{"compound": "CrBr2F2", "space_group": "Cmmm", "method": "r2SCAN+rVV10", "heat of formation [eV atom⁻¹]": -1.8}
{"compound": "Rb2CuAuBr6", "space_group": "P21/c", "method": "HSEsol", "calculated smallest direct band-gap energy E_g,dir [eV]": 1.48, "calculated E_g (with SOC) [eV]": 1.48, "calculated density [g/cm3]": 4.73, "energy relative to competing phases [meV atom⁻¹]": 4}
{"compound": "KAgIrF7", "space_group": "C2/c", "method": "DFT (r2SCAN)", "site magnetic moment (max.) [μ_B]": 0.60, "μ_0M_s [T]": 0.00, "magnetic energy difference ΔE = E_other − E_FM (lowest-energy other order) [meV per magnetic atom]": -19}
{"compound": "orthorhombic CoTe2", "method": "DFT (r2SCAN)", "calculated density [g/cm3]": 7.77, "energy relative to competing phases [meV atom⁻¹]": -34, "cohesive energy [eV atom⁻¹]": 3.26, "Fermi-level density of states [per eV per atom]": 0.25, "expt.": "density = 8 g/cm³ (marcasite, from X-ray cell), cohesive energy = 3.1 eV per atom (marcasite, atomization enthalpy at 298 K, emf cell)"}
{"compound": "VB3O6", "space_group": "P-1", "method": "r2SCAN+U", "calculated density [g/cm3]": 2.57}
{"compound": "RuVO5", "space_group": "Cmc21", "method": "r2SCAN+U", "site magnetic moment (max.) [μ_B]": 1.04, "μ_0M_s [T]": 0.00, "magnetic energy difference ΔE = E_other − E_FM (lowest-energy other order) [meV per magnetic atom]": -166}
{"compound": "K2Ti2Bi2O", "space_group": "I4/mmm", "system": "double counting: fixed, kelvin: 600", "method": "PBEsol+DMFT at 600 K with a fixed double counting, paramagnetic", "DMFT spectral gap in the paramagnetic state [eV]": 0.0, "DMFT mass enhancement": 1.6, "Sommerfeld coefficient γ per formula unit from DMFT [mJ/(mol K²)]": 17.7, "largest long-lived local moment along one axis in paramagnetic DMFT [μ_B]": 0.4, "maximum DMFT instantaneous local moment √⟨m_z²⟩ [μ_B]": 1.58}
{"compound": "CsK2P", "space_group": "Fm-3m", "method": "DFT (r2SCAN)", "heat of formation [eV atom⁻¹]": -0.3}
{"compound": "Mn2SiB2", "space_group": "Cmmm", "method": "DFT (PBEsol)", "magnetization M [μ_B/atom]": 0.0}
{"compound": "BaEuCd2", "space_group": "Fm-3m", "method": "DFT (r2SCAN)", "heat of formation [eV atom⁻¹]": -0.3}
{"compound": "BaSnP", "space_group": "P4/nmm", "method": "r2SCAN+rVV10", "calculated band gap E_g [eV]": 0.0}
{"compound": "Rb2CaNiF6", "space_group": "P4/mmm", "method": "r2SCAN+U", "magnetization M [μ_B/atom]": 0.0}
{"compound": "Ti3ReFe4", "space_group": "Im-3m", "method": "DFT (LDA)", "calculated density [g/cm3]": 9.48, "Fermi-level density of states [per eV per atom]": 1.00}
{"compound": "K2GaAlTe4", "space_group": "I-4", "method": "DFT (r2SCAN)", "magnetization M [μ_B/atom]": 0.0}
{"compound": "Al2SiO4F2", "space_group": "P21/m", "method": "DFT (PBE)", "heat of formation [eV atom⁻¹]": -3.1, "expt.": "Al2SiO4F2 (topaz, Pnma): formation enthalpy = -3084 kJ/mol (powder, 298.15 K, oxide-melt solution calorimetry with ancillary data)"}
{"compound": "Nb(310) slab", "space_group": "Im-3m", "method": "DFT (r2SCAN)", "work function [eV]": 3.7, "expt.": "work function = 4.18 eV (single crystal, (310) face, thermionic emission)"}
{"compound": "BeCl2", "space_group": "I-42d", "method": "r2SCAN+U", "magnetization M [μ_B/atom]": 0.0}
{"compound": "CuHgInI6", "space_group": "C2", "method": "r2SCAN+rVV10", "magnetization M [μ_B/atom]": 0.0}
{"compound": "GaH2Br5", "space_group": "P1", "method": "r2SCAN+rVV10", "calculated density [g/cm3]": 3.68, "energy relative to competing phases [meV atom⁻¹]": 13, "cohesive energy [eV atom⁻¹]": 2.46}
{"compound": "La2GaSn2", "space_group": "Pmc21", "method": "DFT (r2SCAN)", "magnetization M [μ_B/atom]": 0.0}
{"compound": "Cs5HoTe4", "space_group": "I41/amd", "method": "DFT (PBE)", "remark": "4f levels left out", "calculated smallest direct band-gap energy E_g,dir [eV]": 1.52}
{"compound": "LiVO2F2", "space_group": "P21", "method": "r2SCAN+U", "calculated density [g/cm3]": 3.40, "energy relative to competing phases [meV atom⁻¹]": 27}
{"compound": "Ni7V2O11", "space_group": "Cm", "method": "r2SCAN+U", "remark": "the magnetic order is undecided", "magnetization M [μ_B/atom]": 0.2}
{"compound": "CsAg2F5", "space_group": "Cmmm", "method": "DFT (r2SCAN)", "calculated density [g/cm3]": 5.41, "energy relative to competing phases [meV atom⁻¹]": 24, "cohesive energy [eV atom⁻¹]": 3.13}